{"compound": "triclinic Cu4AuPO4", "space_group": "P-1, #2", "method": "r2SCAN+rVV10", "average volume per atom [Å³/atom]": 11.7}
{"compound": "tetragonal NaLiMn2As2", "space_group": "P4/nmm, #129", "method": "r2SCAN", "average volume per atom [Å³/atom]": 19.0}
{"compound": "rhombohedral AlMo4N5", "space_group": "R3m, #160", "method": "r2SCAN", "average volume per atom [Å³/atom]": 10.2}
{"compound": "triclinic TiWO4", "space_group": "P-1, #2", "system": "treated as non-magnetic", "method": "r2SCAN", "average volume per atom [Å³/atom]": 10.6}
{"compound": "wolframite-type InVO4", "space_group": "P2/c", "method": "r2SCANh", "average volume per atom [Å³/atom]": 10.9, "experimental value": "InVO4 (Cmcm): volume 13.53 Å³/atom (diffraction)"}
{"compound": "monoclinic Ti2NbAl2", "space_group": "P21/m, #11", "method": "r2SCAN", "average volume per atom [Å³/atom]": 16.5}
{"compound": "CaScCF", "space_group": "C2/m", "method": "r2SCAN", "average volume per atom [Å³/atom]": 15.1}
{"compound": "triclinic La2CoSb3", "space_group": "P-1, #2", "method": "r2SCAN+rVV10", "average volume per atom [Å³/atom]": 28.3}
{"compound": "rhombohedral Hf2PNSe", "space_group": "R-3m, #166", "method": "r2SCAN+rVV10", "average volume per atom [Å³/atom]": 18.2}
{"compound": "hexagonal Ta2O2N", "space_group": "P-6m2, #187", "method": "r2SCAN", "average volume per atom [Å³/atom]": 12.8}
{"compound": "rhombohedral Cu4Si3", "space_group": "R-3m, #166", "method": "r2SCAN", "average volume per atom [Å³/atom]": 14.2}
{"compound": "NaTi(HF2)F4", "space_group": "P-1", "method": "r2SCAN", "average volume per atom [Å³/atom]": 14.1}
{"compound": "orthorhombic LuGa3O6", "space_group": "Pca21, #29", "method": "r2SCAN", "average volume per atom [Å³/atom]": 11.2}
{"compound": "rhombohedral CaCuSnS2", "space_group": "R-3m, #166", "method": "r2SCAN", "average volume per atom [Å³/atom]": 23.1}
{"compound": "MnFe2IrO6", "space_group": "P-1", "method": "r2SCAN+U", "average volume per atom [Å³/atom]": 10.7}
{"compound": "orthorhombic BaZn2MoN4", "space_group": "Pmn21, #31", "method": "r2SCAN", "average volume per atom [Å³/atom]": 14.6}